[rev-vdW-DF2] InN, Ti on the In site, 1 in every 18 substituted (remark: doubtful: it includes the strain energy of another functional's geometry): substitution energy = -3.15 eV
[DFT-PBEsol] CoNiSi (Pnma): cell parameter a = 4.916 Å, lattice parameter b = 3.650 Å, c = 6.984 Å, calculated density = 7.723 g cm⁻³, average distance from each atom to its closest neighbor = 2.284 Å, smallest interatomic separation = 2.278 Å [observed: a = 4.964 Å (powder, Guinier X-ray diffraction, on the paper's own axes)]
[rSCAN] rhombohedral Ti2CN (R-3m, no. 166), neutral N monovacancy, supercell size: 28 atoms, reference: pure elements (remark: doubtful: it includes the strain energy of another functional's geometry): formation energy = 2.84 eV
[DFT-PBEsol] rock-salt HfN(001), film thickness 4.5 Å (remark: doubtful: it includes the strain energy of another functional's geometry): γ_surf = 1.80 J m⁻²
[HSEsol] Bi3Sb2AsSe3Te6, two-dimensional crystal (remark: doubtful): CBM depth below vacuum = 4.87 eV
[PBE+D3(BJ)] rhombohedral CuGaSTe(11-20) (R3m, no. 160), film thickness 6.0 Å: CBM depth below vacuum = 4.59 eV
[DFT-PBEsol] rhombohedral HfTi3C3N (R3m, no. 160): density of states N(E) averaged over approximately EF ± 0.4 eV = 0.187 states/eV per atom
[r2SCAN+rVV10] monoclinic Ge2Sb4Se3Te5 (Cm, no. 8), two-dimensional crystal, 1 layer thick (remark: doubtful: it includes the strain energy of another functional's geometry): ΔEf = -0.09 eV atom⁻¹
[DFT-PBE] monoclinic Sc5InN6 (C2/m, no. 12): electron effective mass = 0.34 mₑ
[DFT-r2SCAN] rhombohedral TiNbRu4Al2 (R-3m, no. 166), neutral Ru antisite on the Ti site, calculated in a cell of 32 atoms (remark: doubtful): density of states N(E) averaged over approximately EF ± 0.4 eV = 0.449 states/eV per atom
[DFT-PBE] monoclinic Ge4SnSiN8 (Pm, no. 6): calculated density = 5.041 g cm⁻³, average distance from each atom to its closest neighbor = 1.836 Å, cell parameter a = 8.061 Å, lattice parameter b = 3.133 Å, c = 8.178 Å, β (conventional cell) = 118.8 deg
[DFT-PBEsol] hexagonal LiMg7 (P-6m2, no. 187), +0.5% biaxial strain in the (0001) plane: cell parameter a = 6.373 Å, c = 5.049 Å
[DFT-PBEsol] orthorhombic Cs2Ga2Br3Cl3(110) (Fmm2, no. 42), film thickness 7.5 Å: CBM depth below vacuum = 3.11 eV
[DFT-PBE] galena (PbS) (Fm-3m), (001) surface, 15.1 Å film: γ_surf = 0.19 J m⁻²
[GLLB-SC] orthorhombic ZrGeTe4 (Cmc21, no. 36), two-dimensional crystal, 1 layer thick: hole effective mass (harmonic mean over directions) = 0.200 mₑ
[MACE-MPA-0 (machine-learned potential)] wolframite InTaO4: Hill-averaged shear modulus GH = 65.05 GPa, Hill Young's modulus EH = 172.4 GPa, isotropic Poisson ratio (VRH) = 0.325, polycrystalline longitudinal sound velocity = 5.619 km/s, aggregate shear-wave velocity VS = 2.862 km/s, Debye temperature ΘD from the average sound velocity = 411.0 K
[DFT-PBE] TiSiGe (F222): density of states N(E) averaged over approximately EF ± 0.2 eV = 0.374 states/eV per atom
[HSE06@PBE] Ge2SSe (Pmc21): computed lowest direct band-gap energy E_dir = 1.717 eV [observed: Ge2SSe (alloy, Pnma): smallest direct gap = 1.38 eV (polarised absorption and photoreflectance)]
[DFT-PBE] half-Heusler TiNiSn (F-43m): cell parameter a = 5.949 Å [observed: a = 5.94 Å (half-Heusler)]
[DFT-PBE] rhombohedral GaBP2 (R3m, no. 160), Zn on the Ga site, biaxially strained by +1% in the (0001) plane ({111} in cubic notation), substituted fraction 1/7: substitution energy = 0.55 eV
[WC] hcp Tl(11-20), film thickness 8.6 Å (remark: doubtful): density of states N(E) averaged over approximately EF ± 0.2 eV = 0.435 states/eV per atom
[PET-OMat-S (machine-learned potential)] Ru (Fm-3m), neutral C interstitial, 27-atom cell, from the pure elements: formation energy = 0.45 eV
[DFT-PBE] GaN, Mn on the Ga site, 1 in every 18 substituted: computed largest energy gap near the Fermi level = 0.750 eV, computed HOMO-LUMO energy gap ΔEHL = 0.000 eV [observed: undoped GaN (P63mc): band gap = 3.34 eV]
[SevenNet-l3i5 (machine-learned potential)] rock-salt NaI, neutral F interstitial, 32-atom supercell, Na-rich conditions: formation energy = -2.60 eV
[DFT-r2SCAN] InP (remark: doubtful: it includes the strain energy of another functional's geometry): ΔEf = -0.39 eV atom⁻¹ [observed: formation enthalpy = -70.2 kJ/mol (298 K, tin solution calorimetry)]
[DFT-r2SCAN] rutile GeO2 (P42/mnm), (101) surface, 4.8 Å film: average distance from each atom to its closest neighbor = 1.738 Å, film thickness measured between the outermost atomic centers = 4.143 Å, smallest interatomic separation = 1.734 Å
[DFT-PBEsol] orthorhombic Li5AlO4(010) (Pmmn, no. 59), film thickness 6.4 Å: CBM depth below vacuum = 1.70 eV
[DFT-r2SCAN] trigonal CdZn2Te3 (P3m1, no. 156), Au on the Zn site (site 1 of 2), 1 in every 8 substituted: substitution energy = 1.54 eV
[WC] orthorhombic PbTi3O8 (Cmmm, no. 65), neutral Ti monovacancy (site 1 of 2), calculated in a cell of 24 atoms: total spin magnetic moment of the cell = 4 Bohr magnetons, highest spin moment of any atom = 0.601 Bohr magnetons
[PET-MAD-S 1.6 (machine-learned potential)] trigonal YScAlN3 (P3m1, no. 156): bulk modulus B0 = 189 GPa
[DFT-r2SCAN] CdO (P42/mmc): atomic volume = 16.0 Å3/atom [observed: CdO (Fm-3m): volume = 12.95 Å³/atom (diffraction)]
[HSE06@PBE] rutile MgF2 (P42/mnm), Zn substituting for Mg, 1 in 8: computed largest energy gap near the Fermi level = 8.544 eV, computed HOMO-LUMO energy gap ΔEHL = 8.544 eV [observed: undoped MgF2 (P42/mnm): band gap = 12.0 eV]